Calculated properties

With DFT (PBEsol), we obtain for B1 ScN a Poisson's ratio (Hill average) of 0.191, a longitudinal speed of sound in a polycrystal of 9.979 km/s, a transverse speed of sound in a polycrystal of 6.165 km/s and an elastic Debye temperature of 905.3 K. As measured, it has a Debye temperature of 721 K.
Calculations on PbF2 (space group Fm-3m) with DFT (PBEsol) yield a Poisson's ratio (Hill average) of 0.359, a longitudinal speed of sound in a polycrystal of 3.709 km/s, a transverse speed of sound in a polycrystal of 1.742 km/s and an elastic Debye temperature of 226.7 K. As measured, it has a Poisson's ratio of 0.334 (fluorite, single crystal, 298 K, Hill average of single-crystal constants, resonance), a longitudinal speed of sound of 3.407 km/s (fluorite, 298 K, Hill average of single-crystal elastic constants, resonance), a transverse speed of sound of 1.7 km/s (fluorite, 298 K, Hill average of single-crystal elastic constants, resonance) and a Debye temperature of 218.8 K (fluorite, single crystal, 298 K, from elastic constants, from Hill average velocities, resonance).
With DFT (PBEsol), we obtain for 3C-SiC (space group F-43m) (+1% biaxial strain in the (110) plane) a Poisson's ratio (Hill average) of 0.158, a longitudinal speed of sound in a polycrystal of 11.95 km/s, a transverse speed of sound in a polycrystal of 7.617 km/s and an elastic Debye temperature of 1138 K. Experimentally, unstrained SiC (3C, F-43m) has a Debye temperature of 1200 K (300 K). Experimentally, unstrained SiC (cubic, F-43m) has a longitudinal speed of sound of 11.2 km/s. Experimentally, unstrained SiC (phase not stated) has a transverse speed of sound of 7.6 km/s (macroscopically isotropic). Experimentally, unstrained SiC (β, cubic, F-43m) has a Poisson's ratio of 0.16 (polycrystal, CVD material).
With DFT (PBEsol), we obtain for Re3Ga (space group Pm-3n) a Poisson's ratio (Hill average) of 0.354, a longitudinal speed of sound in a polycrystal of 4.964 km/s, a transverse speed of sound in a polycrystal of 2.362 km/s and an elastic Debye temperature of 324.7 K.
With DFT (PBEsol), we obtain for zinc-blende AlP (space group F-43m) (at 3 GPa) a Poisson's ratio (Hill average) of 0.299, a longitudinal speed of sound in a polycrystal of 8.105 km/s, a transverse speed of sound in a polycrystal of 4.336 km/s and an elastic Debye temperature of 533.0 K. Experimentally, AlP (F-43m) at ambient pressure has a Debye temperature of 687 K (300 K).
With PET-OMAD-S (machine-learned potential), we obtain for half-Heusler LiZnAs (space group F-43m) a Poisson's ratio (Hill average) of 0.210, a longitudinal speed of sound in a polycrystal of 4.843 km/s, a transverse speed of sound in a polycrystal of 2.935 km/s and an elastic Debye temperature of 376.1 K.
Calculations on zincblende GaP (space group F-43m) (-0.75% biaxial strain in the (001) plane) with DFT (PBEsol) yield a Poisson's ratio (Hill average) of 0.249, a longitudinal speed of sound in a polycrystal of 6.150 km/s, a transverse speed of sound in a polycrystal of 3.555 km/s and an elastic Debye temperature of 433.3 K. In the lab, unstrained GaP (F-43m) shows a Poisson's ratio of 0.31 (single crystal), a longitudinal speed of sound of 6.33 km/s and a transverse speed of sound of 3.75 km/s. In the lab, unstrained GaP (zincblende, F-43m) shows a Debye temperature of 460 K (300 K).
Calculations on AlSb (space group F-43m) (+1.8% shear strain between [001] and [110]) with DFT (PBEsol) yield a Poisson's ratio (Hill average) of 0.270, a longitudinal speed of sound in a polycrystal of 4.675 km/s, a transverse speed of sound in a polycrystal of 2.625 km/s and an elastic Debye temperature of 282.5 K. Experiment gives unstrained AlSb (F-43m) a Poisson's ratio of 0.268 (isotropic average of measured elastic constants), a longitudinal speed of sound of 4.85 km/s (298 K), a transverse speed of sound of 2.84 km/s and a Debye temperature of 292 K (referred to 0 K).
With PET-OMAD-S (machine-learned potential), we obtain for CsCl-type RbI (space group Pm-3m) a Poisson's ratio (Hill average) of 0.270, a longitudinal speed of sound in a polycrystal of 2.294 km/s, a transverse speed of sound in a polycrystal of 1.288 km/s and an elastic Debye temperature of 123.5 K. In the lab, RbI (Fm-3m) shows a longitudinal speed of sound of 2.24 km/s (298 K), a transverse speed of sound of 1.2 km/s (at 298 K) and a Debye temperature of 102 K (from elastic constants). In the lab, RbI (NaCl structure, Fm-3m) shows a Poisson's ratio of 0.304 (polycrystal, 298 K, Voigt-Reuss-Hill average of single-crystal constants, from single-crystal elastic constants).
Calculations on AlBNP (space group P3m1) (-1% uniaxial strain along [11-20]) with DFT (PBEsol) yield a Poisson's ratio (Hill average) of 0.229, a longitudinal speed of sound in a polycrystal of 10.44 km/s, a transverse speed of sound in a polycrystal of 6.186 km/s and an elastic Debye temperature of 907.7 K.
With DFT (PBEsol), we obtain for cubic GaAs a Poisson's ratio (Hill average) of 0.243, a longitudinal speed of sound in a polycrystal of 4.885 km/s, a transverse speed of sound in a polycrystal of 2.847 km/s and an elastic Debye temperature of 332.1 K. In experiments on GaAs (F-43m), the Poisson's ratio is 0.25, the longitudinal speed of sound is 5.24 km/s, the transverse speed of sound is 3.35 km/s (300 K) and the Debye temperature is 360 K (zinc blende, calorimetric).
With DFT (PBEsol), we obtain for c-BAs a Poisson's ratio (Hill average) of 0.151, a Vickers hardness (empirical estimate) of 19.34 GPa, a longitudinal speed of sound in a polycrystal of 7.731 km/s, a transverse speed of sound in a polycrystal of 4.955 km/s and an elastic Debye temperature of 678.1 K. When it is measured, the Poisson's ratio is 0.22 (cubic), the microindentation hardness is 19 GPa (sphalerite, approximate value) and the Debye temperature is 800 K (zincblende).